Computed values

Q: What does DFT (PBEsol) give for Mn₂FeNi intermetallic [P4/mmm, #123] (-1.5% biaxial strain in the (100) plane)?
A: The calculated band gap is 0.00 eV.

Task: estimate the DFT (PBE) result for Pt₃Hg₃In₂ intermetallic [Pm, #6].
Answer: calculated band gap 0.00 eV

Q: What does HSE06@PBE give for silver oxide (AgO) [P2₁/c, #14] (+1.6% biaxial strain in the (001) plane)?
A: The calculated band gap is 0.64 eV.
In experiments on unstrained AgO (P21/c), the band gap is 1.1 eV (upper end of a quoted experimental range).

Task: estimate the PBE+D3(BJ) result for ordered In₀.₅Al₀.₅N [Pmn2₁, #31] (+3% biaxial strain in the (001) plane).
Answer: calculated band gap 1.01 eV
Experimentally, In0.5Al0.5N (alloy, wurtzite, P63mc) has an optical gap of 2.56 eV (film, sputtered on sapphire, degenerate n-type 10^20-10^21 cm-3, Burstein-Moss shifted).

Q: What does GFN1-xTB (tight binding) give for ordered Si₀.₅Ge₀.₅ [P-6m2, #187] (-1% biaxial strain in the (10-10) plane) (remark: doubtful: the gap is so narrow that the bands may be crossed or inverted)?
A: The calculated band gap is 0.10 eV.
In experiments on Si0.5Ge0.5 (alloy, amorphous), the optical gap is 1.43 eV (film, hydrogenated a-Si,Ge:H, about 50 at.% Ge, magnetron sputtered, Tauc plot).

Q: What does DFT (PBEsol) give for LaYAlGaO₆ [R3, #146] (-1.5% biaxial strain in the (0001) plane)?
A: The calculated band gap is 4.73 eV.

Task: estimate the r2SCAN+rVV10 result for TeSe [P3221].
Answer: calculated band gap 0.62 eV
In experiments on Se0.5Te0.5 (alloy, P3121), the optical gap is 0.75 eV (approximate, nominal composition, optical absorption).

Q: What does HSE06@PBE give for a sheet of Hf3Se5Te (-1.6% uniaxial strain along a shortest lattice vector)?
A: The calculated band gap is 1.04 eV.